Simulation summary

crystal	symmetry	system	theory	calculated smallest direct gap [eV]	experiment
trigonal Se	P3221	-2% uniaxial strain along [0001]	LDA	0.627	unstrained Se (P3221): smallest direct gap 1.95 eV (at an unstated temperature)
H8 Li2 Ti1 Zn1	P$\bar{1}$, triclinic	-	PBEsol	1.178	-
ordered Hf$_{0.25}$Ti$_{0.75}$O$_{2}$	Immm, orthorhombic	-	HSE06	3.722	-
Ag1 H1 S1 Sr1	P4/nmm, tetragonal	-	BLYP	1.469	-